At the r2SCAN meta-GGA level, orthorhombic InBr [Cmcm, orthorhombic] shows a hole mass (harmonic mean over directions) of 0.325 m_e and a melting point of 415.4 K. In the lab, InBr (Cmcm) shows a melting point of 558 K. According to r2SCAN+rVV10, tetragonal In2GaNAs2 [I-4m2, tetragonal] (remark: doubtful: it includes the strain energy of another functional's geometry) has a formation energy of -0.17 eV/atom. According to PET-OMat-S (machine-learned potential), a sheet of Pt3Te2 (remark: without LO-TO splitting) has a highest zone-center phonon of 185 cm-1. According to DFT (PBE), tetragonal Zn4GeSi3As8 [P-4, tetragonal] has a formation energy of -0.19 eV/atom. At the DFT-LDA level, tetragonal CuCoPtMo9 [P4mm, tetragonal] (remark: doubtful: it includes the strain energy of another functional's geometry) shows a formation energy of 0.09 eV/atom. According to revPBE, AgCs2SbCl6 double perovskite (+3% equibiaxial strain in (001), other strain components zero) has a calculated smallest direct gap of 2.385 eV. At the DFT (PBE) level, tetragonal WHf4N5 [I4/mmm, tetragonal] shows a density of 14.12 g/cm³, a mean distance to the nearest neighbour of 2.222 Å, a lattice constant a of 3.176 Å, a lattice constant c of 22.57 Å and a mean distance from the W site to its 6 nearest neighbours of 2.253 Å. According to HSE06@PBE, a sheet of Pb2SSe (remark: doubtful: the k-points may have missed a band edge, or a crossing of bands) has a calculated band gap of 1.37 eV. According to PBE+D3(BJ), trigonal NbW2VS8 [P3m1, trigonal] (+2.25% equibiaxial strain in (0001), other strain components zero) (remark: doubtful: the average over energy may be far from the value at the Fermi level itself, and can even change the other way) has a density of states within about 0.4 eV of the Fermi level of 0.309 states/eV per atom and a spin polarisation near the Fermi level of -16.49 %. According to DFT-LDA, trigonal ReMo2WS8 [P3m1, trigonal] has a density of states within about 0.4 eV of the Fermi level of 0.258 states/eV per atom and a largest spin moment on one atom of 0.000 μB. At the HSEsol level, beta-Mg2Si shows a calculated band gap of 0.52 eV. Experiment gives it a band gap of 0.71 eV (polycrystal). According to PBE+D3(BJ), tetragonal AlPd3Hf2Cl2 [I-4m2, tetragonal] has a volume of 19.8 Å³/atom.